rock-salt europium(II) oxide / PBE0 / calculated smallest direct gap 1.00 eV; vs observed: band gap = 1.12 eV (rocksalt, 298 K)
chromite (FeCr2O4) / MS2 / C33 250 GPa / C44 76.5 GPa / C66 76.5 GPa; vs observed: C44 = 116.7 GPa (chromite, single crystal, 298 K)
Ba2GdInTe5 (Cmc21, #36) / AM05 / a-axis length 4.543 Å / lattice parameter b 20.277 Å / unit cell dimension c 14.009 Å; vs observed: a = 4.501, b = 20.064, c = 14.078 Å (153 K, diffraction, on the paper's own axes)
cubic barium difluoride / r2SCANh / ε∞ 2.22; vs observed: electronic permittivity = 2.18
yttrium iron garnet (Y3Fe5O12) (Ia-3d, #230) / BEEF-vdW / atomic volume 12.2 Å^3/atom; vs observed: volume = 11.85 Å³/atom (diffraction)
Hf2SnC MAX phase (P63/mmc) / DFT-r2SCAN / a-axis length 3.329 Å / unit cell dimension c 14.432 Å; vs observed: a = 3.32, c = 14.38 Å (MAX phase)
zinc-blende BP (F-43m) / PBE0 / calculated smallest direct gap 5.02 eV; vs observed: BP (F-43m): smallest direct gap = 4.25 eV (film, photo- and electroreflectance)
rock-salt titanium monocarbide / PBEsol, Reuss's bound at 300 K, on the crystal relaxed again in that / bulk modulus 259 GPa; vs observed: bulk modulus = 242 GPa (NaCl structure, from elastic constants)
pyrochlore Y2Ti2O7 (Fd-3m) / optB86b-vdW / isotropic shear modulus 105 GPa / tensile modulus (isotropic) 267 GPa / isotropic Poisson ratio ν 0.272 / C11 345 GPa / C12 120 GPa / C13 120 GPa; vs observed: C11 = 329.5 GPa (single crystal, resonant ultrasound spectroscopy)
barium titanium germanate (Ba2TiGe2O8) (Cmm2, #35) / revPBE / atomic volume 16.9 Å^3/atom; vs observed: volume = 15.61 Å³/atom (diffraction)
CuMnO2 (C2/m) / vdW-DF2 / Mn spin moment 3.15 μB; vs observed: ordered moment = 3.03 μB (for Mn, roughly, at 4 K, by neutron diffraction, on a powder)
tritantalum pentanitride (Ta3N5) (Cmcm, #63) / PBEsol, harmonic, on the crystal relaxed again in that / highest Γ-point phonon frequency including LO-TO splitting 935 cm^-1
BiMnO3 (C2/c) / RPBE / net magnetization 0.80 μB per atom; vs observed: saturation moment per atom = 0.72 μB (monoclinic distorted perovskite, ceramic, 5 K, magnetometry)
tetragonal magnesium difluoride, on the r2SCAN structure / PBE0 / calculated smallest direct gap 10.24 eV; vs observed: band gap = 12.4 eV (reflectance)
α-MoO3 (Pnma) / DFT-HSE06 (remark: it relaxed far from the starting structure; the highest of several in any direction) / longitudinal optical phonon frequency at the Γ point 1103 cm^-1
stannite Cu2CdSnSe4 (I-42m) / RPBE / a-axis length 5.995 Å / unit cell dimension c 11.763 Å; vs observed: a = 5.834, c = 11.404 Å (experimental column)
WCl6 (R-3) / rev-vdW-DF2 / a-axis length 6.073 Å / unit cell dimension c 16.668 Å; vs observed: a = 6.1, c = 16.71 Å (α)
helvine (Be3Mn4O12SSi3) / r2SCAN+rVV10 / calculated electronic band gap 3.33 eV
Ti2AlC MAX phase (P63/mmc) / r2SCAN-L (remark: without LO-TO splitting) / highest-frequency Γ mode without LO–TO splitting 641 cm^-1
Mg3N4SiSr (I41/a, #88), on the r2SCAN structure / mBJ / calculated smallest direct gap 4.21 eV
half-Heusler LiCdP (F-43m) / PBE0 / calculated electronic band gap 2.02 eV; vs observed: band gap = 1.3 eV (half-Heusler)
wurtzite-stannite copper cadmium germanium sulfide / vdW-DF-cx / a-axis length 7.672 Å / lattice parameter b 6.510 Å / unit cell dimension c 6.278 Å; vs observed: a = 7.692, b = 6.555, c = 6.299 Å (diffraction, on the paper's own axes)
HgS8Sb4 (C2/c, #15), on the r2SCAN+rVV10 structure / r2SCAN+rVV10 with independent particles and HSE06's gap, where absorption reaches 1 per μm (remark: by direct transitions alone, 0.35 eV above the indirect gap) / calculated optical band gap energy 2.09 eV; vs observed: band gap = 1.68 eV
KO10V4 (Cmcm, #63) / vdW-DF2 (remark: the same as without the splitting, since it is a metal in vdW-DF2) / highest Γ-point phonon frequency including LO-TO splitting 1001 cm^-1